{"compound": "WSSe", "space_group": "P-3m1", "system": "nanosheet, 1 ML", "method": "HSEsol", "remark": "doubtful", "E_vac − E_CBM [eV]": 3.88}
{"compound": "GaAlSbAs (11-20) surface", "space_group": "R3m", "system": "8.3 Å slab", "method": "WC", "E_vac − E_CBM [eV]": 4.09}
{"compound": "Sb2Te3", "space_group": "R-3m", "system": "sheet, 1 layer", "method": "PBEsol+D3(BJ)", "E_vac − E_CBM [eV]": 4.00}
{"compound": "sphalerite (zinc monosulfide)", "system": "(110)-oriented surface, 5.8 Å slab", "method": "HSE06@PBE", "E_vac − E_CBM [eV]": 3.35, "measured": "electron affinity = 3.8 eV ((110) face, photoemission ionisation energy minus band gap)"}
{"compound": "PbSnO2", "space_group": "Pmm2", "system": "nanosheet, 1 ML", "method": "r²SCAN+rVV10", "remark": "doubtful", "E_vac − E_CBM [eV]": 2.40}
{"compound": "bismuth antimonide (BiSb)", "space_group": "R3m", "system": "(11-20)-oriented surface, 8.9 Å slab", "method": "PBEsol+D3", "E_vac − E_CBM [eV]": 4.29}
{"compound": "m-zirconium(IV) oxide (001) surface", "system": "5.2 Å slab", "method": "RPBE", "E_vac − E_CBM [eV]": 2.68, "measured": "ZrO2 (phase not stated): electron affinity = 2.5 eV"}
{"compound": "Mg2SO (110) surface", "space_group": "P4/mmm", "system": "19.4 Å slab", "method": "PBE+D3(BJ)", "E_vac − E_CBM [eV]": 2.49}